Computed values

trigonal Sc₂InGaN₄ in P3m1, at the lattice parameters of Sc₂InAlN₄; GW (G0W0@PBE); calculated smallest direct gap 2.147 eV
cubic BaCl2 in Fm-3m, +1% uniaxial strain along [001]; B3PW91; calculated smallest direct gap 7.428 eV
tetragonal tungsten trioxide in P4̄2₁m; PBEsol; calculated smallest direct gap 1.098 eV; vs expt.: WO3 (P21/c): smallest direct gap 3.5 eV (direct optical gap, photoelectrochemical)
tetragonal KLaSn₂O₆ in I4̄2m; LDA; calculated smallest direct gap 1.660 eV
monoclinic Bi₂Sb₄Se₂Te₇ in Cm, ε_biax = +3% in the (100) plane, all other strains zero; LDA; calculated smallest direct gap 0.210 eV
rhombohedral GaAlO₃ in R3c, (0001) plane strained biaxially by +2.4%; PBE; calculated smallest direct gap 3.520 eV; vs expt.: GaAlO3 (alloy, R-3c): band gap 6.45 eV (film, XPS energy-loss onset)
ZrO2 in P42/nmc, +0.5% uniaxial strain along [001]; HSE06@PBE; calculated smallest direct gap 6.202 eV; vs expt.: ZrO2 (tetragonal, P42/nmc): smallest direct gap 5.87 eV (film, nanostructure, 5 nm layers in Al2O3 nanolaminate, Al2O3 absorption subtracted, optical transmission and reflection)
trigonal GaAl₂Sb₃ in P3m1; HSE06@PBE; calculated smallest direct gap 0.953 eV
orthorhombic sodium niobate in Pna2₁, ε_biax = +3% in the (001) plane, all other strains zero; PBE0@PBE; calculated smallest direct gap 5.202 eV; vs expt.: unstrained NaNbO3 (Pbcm): smallest direct gap 4.45 eV (295 K, spectroscopic ellipsometry)
orthorhombic InGaAlAs₃ in Imm2, uniaxial [010] strain of -0.5%; HSE06@PBE; calculated smallest direct gap 0.947 eV
monoclinic Pb₃Ti₂SnO₉ in Pm, (001) plane strained biaxially by +2%; PBEsol; calculated smallest direct gap 2.162 eV
monoclinic MgBeS₄ in P2₁/c; HSE06@PBE; calculated smallest direct gap 3.193 eV